Calculated properties

Formula, Symmetry, Case, Method, Remark, Result, experiment
L10 FePt, P4/mmm, -, optB88-vdW, -, magnetic moment 1.6 μB per atom, net moment 1.7 μB/atom
NSe₂O, P-1, P = 2 GPa, HSE06+D3(BJ), -, theoretical smallest direct gap 1.843 eV, -
ZrGeO₄, Cmmm, (010) in-plane biaxial strain of -0.8%, LDA, -, theoretical smallest direct gap 1.314 eV, -
Zn₂SeTe, I-42d, -, PBEsol, -, formation energy -0.5 eV per atom, -
K₂CdSnCl₆, R-3, -, PET-OMAD-S (machine-learned potential), -, volume 29 Å³ per atom, -
LaAlH₆, Fm-3m, -, PBEsol, -, lowest optical phonon at the zone centre (negative if imaginary) -279.9 cm⁻¹, -
SrMgCu2Si2, P-3m1, -, r2SCAN, -, formation energy -0.3 eV per atom, -
ScAl4P5, I-4, on the lattice of ScAl4As5, PBEsol, without LO-TO splitting, highest zone-center phonon 360 cm⁻¹, -
NaHClBr, Cm, -, r2SCAN, -, volume 26 Å³ per atom, -
MgZn₅S₂Te₄, Cm, -, PBEsol, -, volume 25 Å³ per atom, -
NaAg₃ZrTe₄, P-43m, -, MACE-MPA-0+D3(BJ) (machine-learned potential), -, formation energy -0.4 eV per atom, -
Ir₂Ag, I4/mmm, -, r2SCAN+SOC, -, theoretical band gap 0.0 eV, -
In₃Sn, Pmmn, -, PBEsol, -, volume 26 Å³ per atom, -
BeCuP, R-3m, -, TASK, -, theoretical band gap 1.3 eV, -
Li2BaCaSb2, P-3m1, -, r2SCAN, -, electron effective mass 0.40 electron masses, -
In₂Ga₂AsP₃, C2, -, HSE06, -, formation energy -0.4 eV per atom, -
KB₃S₅, P1, -2.4% [010] uniaxial strain, BEEF-vdW, -, theoretical smallest direct gap 2.680 eV, -
Sr₂ThAg₂S₅, C2/m, -, r2SCAN, without LO-TO splitting, highest zone-center phonon 296 cm⁻¹, -
Pd₇Sn, Fm-3m, -, rev-vdW-DF2, -, density of states within about 0.2 eV of the Fermi level 1.239 states/eV per atom, -
Y₆C₂NO₃, C2/m, P = 6 GPa, LDA, -, theoretical band gap 0.0 eV, -
alpha-FeSi₂, -, (001) in-plane biaxial strain of -0.8%, r2SCAN, -, lattice constant a 2.658 Å; lattice constant c 5.125 Å; density 5.136 g/cm³; mean distance to the nearest neighbour 2.338 Å; shortest distance from Fe to its first shell of neighbours 2.340 Å; longest distance from Fe to its first shell of neighbours 2.340 Å, "unstrained FeSi2 (tetragonal, P4/mmm): density 4.74 g/cm³ (298 K); unstrained FeSi2 (α, P4/mmm): a = 2.695 Å"
NaBaAgSnS₄, I-4, -, PET-OMat-S (machine-learned potential), -, formation energy -1.0 eV per atom, -
SnGe5, Imm2, +1.5% biaxial strain in the (010) plane, PET-MAD-S 1.6 (machine-learned potential), -, "energy relative to the unstrained cell 3.701 meV/atom; mean in-plane stress, positive in tension 1.613 GPa", -
IrPtAl₄, C2/m, -, HSE06, -, bulk modulus 183 GPa, -
Rb₂AsF₅, I4mm, -, PBEsol, -, formation energy -2.5 eV per atom, -
KNaSe, P4/nmm, -, GAM, -, volume 31 Å³ per atom, KNaSe (Pnma): volume 28.00 Å³/atom (diffraction)
CdSbP, C2, +1.5% [100] uniaxial strain, MACE-MPA-0 (machine-learned potential), without LO-TO splitting, highest zone-center phonon 351 cm⁻¹, -
Cs₂Na₂MgZnO₄, C2, -, r2SCAN-L, -, formation energy -1.7 eV per atom, -
BaCo₂B₂, I4/mmm, -, PBEsol, -, formation energy -0.3 eV per atom, -
monoclinic WO3, P21/c, +1% uniaxial strain along [010], r2SCAN, doubtful: the cell isn't fully relaxed; without LO-TO splitting, highest zone-center phonon 1075 cm⁻¹, -
BaSr₂CaSe₄, P2/m, "-3% strain along the [100] axis, no transverse cell relaxation", AM05, -, "energy relative to the unstrained cell 7.161 meV/atom; uniaxial stress, positive in tension -2.475 GPa", -
B₅N₄Sb, I-4, -, LDA, -, theoretical smallest direct gap 2.855 eV, -